DFT results

Within PBE0@PBE, NaAs in P2$_{1}$2$_{1}$2$_{1}$ (remark: doubtful: the cell may not be fully relaxed) is found to have a computed minimum direct band gap of 1.796 eV.
Within PBE, ordered PbZr$_{0.5}$Ti$_{0.5}$O$_{3}$ in P4mm (remark: without LO-TO splitting) is found to have an ω$_{max}$(Γ) of 741 cm-1.
Within AM05, MgMnTe$_{2}$ in Cm (remark: doubtful) is found to have an electron effective mass m* of 2.01 m₀.
Ba$_{2}$LaFe$_{3}$O$_{9}$ in P$\bar{3}$m1 (uniaxially strained by -1% along [11$\bar{2}$0]) was studied in LDA, where its net magnetic moment μ equals 0.62 μB/atom.
Cr$_{2}$S$_{3}$ (chromium(III) sulfide) in R$\bar{3}$ was studied in LDA (remark: doubtful: the gap is so narrow that the bands may be crossed or inverted), where its computed minimum direct band gap equals 0.141 eV. Measurements on it find a band gap of 0.98 eV (powder, UV-Vis absorption).
Within PBE, Co$_{2}$ZrWO$_{8}$ in Amm2 (remark: not the ground state) is found to have a volume per atom of 14.1 A^3/atom.
Within r2SCAN+D3(BJ), Ga5AlAs6 in C222 (+2% biaxial strain in the (001) plane) is found to have a computed minimum direct band gap of 0.554 eV.
Within LAK, SrSnO3 in R-3 (-3% uniaxial strain along [0001]) is found to have a computed bandgap of 3.57 eV. When unstrained SrSnO3 (Pnma) is measured, the band gap is 4.16 eV.
HfTiV2O8 in Imm2 was studied in LDA, where its E$_{f}$ equals -3.14 eV/atom.
Ba2BiNbO6 in P4/mmm was studied in PBE (remark: doubtful: it includes the strain energy of another functional's geometry), where its E$_{f}$ equals -2.31 eV/atom.
TiTaGe$_{2}$ in Pmm2 ((100) in-plane biaxial strain of -2%) was studied in SCAN, where its DOS near E$_{F}$ (about ±0.2 eV) equals 0.451 states/eV per atom and its mean Fermi velocity ⟨v$_{F}$⟩ equals 5.759 10⁵ m/s.
Within PET-MAD-S 1.6 (machine-learned potential), InAuPdSn in P3m1 is found to have a modulus of rigidity (Hill average) of 23.57 GPa, a Young's modulus (Voigt–Reuss–Hill average) of 64.99 GPa, a stiffness matrix element C11 of 113.5 GPa, a stiffness matrix element C12 of 96.43 GPa, a stiffness matrix element C13 of 56.93 GPa and a stiffness matrix element C33 of 157.1 GPa.